DFT results

[r²SCANh] Li3BO3 (space group P21/c): a-axis length = 3.231 Å, cell length b = 9.119 Å, c lattice constant = 8.251 Å, β = 100.98 deg
[HSE06] scheelite-type NaIO4 (space group I41/a): calculated min. direct gap = 4.13 eV
[PBEsol] 1T-germanium diiodide: volume per atom = 35.2 Å^3/atom; vs observed: GeI2 (P-6m2): volume 32.94 Å³/atom (diffraction)
[PBEsol] La3Ni (space group Pnma, orthorhombic): ΔE_f = -0.17 eV/atom; vs observed: formation enthalpy -52.1 kJ/mol